According to GW (G0W0 from r2SCAN), Ti3Ni3PtAs4 [Cm] has a calculated band-gap energy of 0.88 eV.
According to PBEsol, Ir21B6Sn2 [Fm-3m] (at 5 GPa) has a calculated band-gap energy of 0.00 eV.
At the rev-vdW-DF2 level, orthorhombic SiS2 [Ibam] (-4.5% biaxial strain in the (010) plane, other dimensions held) (remark: doubtful: it relaxed to a cell whose proportions differ from the given one's by over 8%) shows a calculated band-gap energy of 2.37 eV.
Experimentally, GaTe0.5Se0.5 (alloy, monoclinic, C2/m) has a band gap of 1.8 eV (nanostructure, photoluminescence). According to HSE06+D3, trigonal Ga2SeTe [P-3m1, #164] (ordering with P-3m1 symmetry, 0% of pairs unlike) has a calculated band-gap energy of 1.35 eV.
At the HSE06 level, rhombohedral BiCs2I6In [R3, #146] (applied [1-100]–[0001] shear of +1.5%) (remark: doubtful: the cells may differ in a second way, such as a distortion that only some of them made, so their differences needn't come from the stated change) shows a calculated band-gap energy of 0.78 eV.
According to HSE12s, monoclinic Be2Cd3STe4 [Cm, #8] has a calculated band-gap energy of 2.05 eV.
According to HSE06, monoclinic Ir5Ta [C2/m, #12] has a calculated band-gap energy of 0.00 eV.
Measurements on La2O3 (P-3m1) find a band gap of 5.4 eV (single crystal, optical absorption edge). According to LDA (VWN), La2O3 [Pnma] has a calculated band-gap energy of 2.36 eV.
According to r2SCAN+rVV10, orthorhombic Cl2ORu [Immm, #71] has a calculated band-gap energy of 0.00 eV.
According to B1WC, rhombohedral MgSSeSr [R3m, #160] has a calculated band-gap energy of 3.31 eV.
According to r2SCAN, hexagonal Cl3CoCs [P6_3/mmc, #194] (under biaxial strain of +1.5% in the (0001) plane) (remark: doubtful) has a calculated band-gap energy of 0.00 eV.
In the lab, Ca2Nb2O7 (phase not stated) shows a band gap of 4.3 eV (powder). At the rSCAN level, monoclinic Ca2Nb2O7 [C2/m, #12] shows a calculated band-gap energy of 4.49 eV.
According to HSE06, MgPbZn4Te6 [P3m1] (on the lattice of MgHgZn4Te6) has a calculated band-gap energy of 1.47 eV.
According to PBEsol, monoclinic CuPdRh6 [C2/m, #12] (under biaxial strain of +1.5% in the (001) plane) has a calculated band-gap energy of 0.00 eV.
Experiment gives Zn (P63/mmc) a band gap of 0 eV (a metal, no gap). According to r2SCAN+SOC, hcp Zn [P6_3/mmc, #194] has a calculated band-gap energy of 0.00 eV.
Experiment gives MoSSe (P3m1) a band gap of 1.96 eV (film, 1 layer, 13 K, scanning tunnelling spectroscopy). According to rev-vdW-DF2, 2H-MoSSe [P6_3mc, #186] has a calculated band-gap energy of 0.00 eV.
Experiment gives LaCoO3 (R-3c) a band gap of 0.5 eV (perovskite, low-spin state, t2g to eg gap). At the MS2 level, LaCoO3 [R-3c] shows a calculated band-gap energy of 1.01 eV.
According to HSEsol, tetragonal AsTa [I4_1md, #109] has a calculated band-gap energy of 0.00 eV.
According to HSE06, rhombohedral AlHfMo3Nb3 [R3, #146] has a calculated band-gap energy of 0.00 eV.
According to HSE06+D3(BJ), monoclinic C10H8BrSb3O2 [P2_1/m, #11] has a calculated band-gap energy of 0.79 eV.
At the B1WC level, KTlInF7 [Imma] (Imm2 order with 0% unlike pairs) shows a calculated band-gap energy of 4.37 eV.
According to TM, monoclinic Fe3Ni4Pt [C2/m, #12] (under biaxial strain of -3% in the (010) plane) has a calculated band-gap energy of 0.00 eV.
At the r2SCAN level, CdSn2Se2Te [Cmc21] (on the lattice of PbSn2Se2Te) shows a calculated band-gap energy of 0.00 eV.
According to PBEsol, tetragonal Al2InPo4Tl [I422, #97] has a calculated band-gap energy of 0.00 eV.
According to HSE12s, BiSbSe3 [Cm] has a calculated band-gap energy of 0.95 eV.
According to optB88-vdW, trigonal Se10Ti4Zr [P-3m1, #164] has a calculated band-gap energy of 0.00 eV.
At the rSCAN level, monoclinic La2O7Zr2 [C2/m, #12] shows a calculated band-gap energy of 4.59 eV.
At the HSE06 level, tetragonal PtRu8 [I4/mmm, #139] (keeping the PtNi8 lattice) shows a calculated band-gap energy of 0.00 eV.
At the PBEsol level, tetragonal LiO6RuSr2 [I4/m, #87] shows a calculated band-gap energy of 0.00 eV.
According to HSE06, orthorhombic Cd4PbS3Se2 [Imm2, #44] has a calculated band-gap energy of 1.66 eV.
At the HSE06 level, rhombohedral Au2CZr2 [R-3m, #166] (keeping the Ti2Au2C lattice) shows a calculated band-gap energy of 0.00 eV.
At the HSE06 level, cubic Cu2DyPb [Fm-3m, #225] shows a calculated band-gap energy of 0.00 eV.